Relaxed structures from a DFT study of interstitial Mg in BeO (P63mc)

They can include metastable forms and reference structures, such as a clean host or a free molecule. Learned potentials proposed many of the starting structures, and made any amorphous part.

A periodic cell (Be52MgO52, charge +1, atomic moments summing to 0.7 μB), relaxed in DD-RSH-CAM with forces of up to 0.11 eV/Å left:
105
Lattice="6.7271 6.991 0 -2.6908 9.3213 0 4.0363 2.3303 8.741" pbc="T T T"
Be 0.038 1.556 0.018
Be 1.344 3.894 0.014
Be 0.009 6.226 0.003
Be 2.634 6.261 0.029
Be 4.066 8.548 0.018
Be 1.392 8.562 0.01
Be 0.024 10.874 0
Be 2.719 10.859 0.007
Be 5.405 10.876 0.013
Be 4.766 5.279 0.891
O 4.085 4.003 1.609
O -1.144 8.673 1.569
O 4.076 13.021 1.599
O 1.355 3.902 1.667
O -0.014 6.236 1.656
O 2.598 6.248 1.698
O 6.733 8.516 1.674
O 1.392 8.58 1.663
O 4.025 8.605 1.662
O 5.424 10.845 1.662
O 2.686 10.883 1.657
O 0.046 10.954 1.655
O 5.036 6.34 1.93
Mg 4.039 14.821 2.148
Be 2.691 3.15 2.192
Be 1.288 5.457 2.209
Be 0.062 7.806 2.175
Be 2.692 7.825 2.209
Be 1.363 10.124 2.191
Be 4.051 10.127 2.189
Be 6.745 10.086 2.199
Be -1.276 10.153 2.182
Be 2.74 12.396 2.188
Be 5.408 12.382 2.186
Be 5.317 7.855 2.258
Be 3.799 5.62 2.509
O 2.715 3.13 3.846
O 0.006 7.787 3.836
O 1.363 10.121 3.849
O 4.057 10.121 3.835
O 6.753 10.111 3.845
O 5.389 12.444 3.844
O 2.706 12.466 3.827
O 1.34 5.455 3.858
O 2.707 7.783 3.855
O 5.395 7.814 3.901
O 8.101 7.786 3.857
O 3.981 5.456 4.01
O 4.044 14.787 4.034
Be 2.731 10.905 4.347
Be 1.352 3.906 4.378
Be 4.054 3.887 4.418
Be 1.358 8.554 4.355
Be 4.047 8.576 4.402
Be 6.745 8.572 4.388
Be 0.025 10.893 4.363
Be 5.405 10.892 4.373
Be 4.057 13.218 4.423
Be 6.723 13.22 4.374
Be 5.406 15.554 4.425
Be 2.643 6.252 4.473
Be 5.386 6.256 4.469
O 4.068 3.893 6.042
O 1.377 8.537 5.986
O 4.057 8.562 6.04
O 6.752 8.559 6.044
O 2.762 10.903 5.967
O 5.426 10.888 6.02
O 8.096 10.892 6.025
O 6.742 13.214 6.021
O 2.688 6.23 6.08
O 5.383 6.243 6.091
O 9.456 8.553 6.101
O 4.064 13.202 6.054
O 5.413 15.557 6.07
Be 1.486 10.069 6.444
Be 2.717 3.18 6.528
Be 8.062 7.772 6.518
Be 4.094 10.113 6.547
Be 4.036 14.756 6.54
Be 6.765 14.753 6.531
Be 4.047 5.452 6.592
Be 2.719 7.778 6.577
Be 5.391 7.79 6.586
Be 6.755 10.115 6.564
Be 2.727 12.439 6.558
Be 5.41 12.433 6.566
Be 8.078 12.443 6.581
O 1.569 10.086 8.042
O 4.056 5.434 8.232
O 6.721 5.426 8.199
O 2.723 7.761 8.205
O 5.395 7.776 8.23
O 8.055 7.771 8.231
Be 9.647 8.554 8.159
O 4.126 10.104 8.191
O 6.766 10.106 8.222
O 9.471 10.109 8.178
O 5.411 12.434 8.217
O 8.092 12.425 8.222
O 2.731 12.453 8.196
O 6.743 14.734 8.17
Be 5.366 15.398 8.6
Be 2.83 10.915 8.69
Be 8.097 15.523 8.719
